{"formula": "layered LiNbO2", "case": "+0.75% biaxial strain in the (0001) plane", "xc": "LAK", "calculated minimum direct band gap [eV]": 1.874}
{"formula": "2H delafossite CuInO2", "xc": "PBE0", "calculated minimum direct band gap [eV]": 3.383}
{"formula": "InBr", "sg": "Cmcm", "xc": "LDA", "calculated minimum direct band gap [eV]": 0.952, "lab value": "smallest direct gap 2.33 eV (2 K, polarised reflection)"}
{"formula": "c-BP", "case": "+0.75% uniaxial strain along [111]", "xc": "HSE06@PBE", "calculated minimum direct band gap [eV]": 4.193, "lab value": "BP (F-43m): smallest direct gap 4.25 eV (film, photo- and electroreflectance)"}
{"formula": "InAl2P3", "sg": "#44", "case": "on the lattice of GaAl2P3", "xc": "HSE06@PBE", "calculated minimum direct band gap [eV]": 2.230}
{"formula": "cubic AlP", "xc": "HSE06@PBE", "calculated minimum direct band gap [eV]": 4.150, "lab value": "smallest direct gap 3.63 eV (zincblende, 4 K, optical)"}
{"formula": "rutile SnO2", "sg": "#136", "xc": "GW (G0W0 from PBE)", "calculated minimum direct band gap [eV]": 2.367, "lab value": "band gap 3.6 eV (rutile, single crystal)"}
{"formula": "HfS2", "sg": "#14", "xc": "HSE06@PBE", "calculated minimum direct band gap [eV]": 2.102}
{"formula": "InGaN2", "sg": "#156", "case": "-3% biaxial strain in the (0001) plane, other dimensions held", "xc": "TPSS", "calculated minimum direct band gap [eV]": 0.358, "lab value": "In0.5Ga0.5N (alloy, wurtzite, P63mc): band gap 1.75 eV (film, 295 K, optical absorption)"}
{"formula": "B3 ZnO", "case": "-4.5% uniaxial strain along [111], other dimensions held", "xc": "GW (G0W0 from PBE)", "calculated minimum direct band gap [eV]": 1.884, "lab value": "unstrained ZnO (zinc blende, F-43m): band gap 3.27 eV"}
{"formula": "calcite-type InBO3", "sg": "#167", "xc": "LDA", "calculated minimum direct band gap [eV]": 3.617}
{"formula": "zinc blende GaP", "sg": "#216", "case": "+0.5% biaxial strain in the (001) plane", "xc": "r²SCAN", "calculated minimum direct band gap [eV]": 2.248, "lab value": "unstrained GaP (F-43m): smallest direct gap 2.74 eV"}